Calculated properties

Within PET-OMat-S (machine-learned potential), fluorite-type tin dioxide in #225 is found to have a GH of 44.00 GPa, a VRH Young's modulus of 121.8 GPa, an elastic modulus C11 of 433.6 GPa, an elastic modulus C12 of 45.90 GPa, an elastic modulus C44 of 4.67 GPa and a Poisson's ratio (Hill) of 0.384. Measurements on SnO2 (P42/mnm) find a Young's modulus of 263 GPa (298 K) and a Poisson's ratio of 0.29 (single crystal, Voigt-Reuss-Hill average of ultrasonic elastic constants). Measurements on SnO2 (cassiterite (rutile structure), P42/mnm) find a shear modulus of 101.8 GPa (298 K, isotropic average).
HfSe6V2 in #12 was studied in rev-vdW-DF2, where its density of states N(E) averaged over approximately EF ± 0.2 eV equals 0.475 states/eV per atom, its spin polarization around the Fermi energy equals 34.47 % and its largest atomic spin magnetic moment equals 0.976 Bohr magnetons.
Pb2ZnHgTe4 in P2/m (at 6 GPa) was studied in DFT-PBEsol, where its atomic volume equals 26.3 A^3/atom.
Ag2Al in Pmmn was studied in DFT (LDA), where its atomic volume equals 15.7 A^3/atom.
Mg4LaGe3 in P4/mmm was studied in PET-OMat-S (machine-learned potential) (remark: without LO-TO splitting), where its top zone-centre optical mode equals 275 cm-1.
Ba2Zn2GeSn in P-6m2 (-1.5% uniaxial strain along [0001]) was studied in DFT-PBEsol (remark: doubtful), where its energy relative to the unstrained structure equals 1.297 meV per atom.
LiS3Ta in #62 was studied in r2SCANh, where its theoretical Eg equals 0.98 eV.
Within r2SCAN+D3(BJ), Pt4S3Se7Sn in #156 (-2.25% (0001) biaxial strain) is found to have an atomic volume of 21.1 A^3/atom.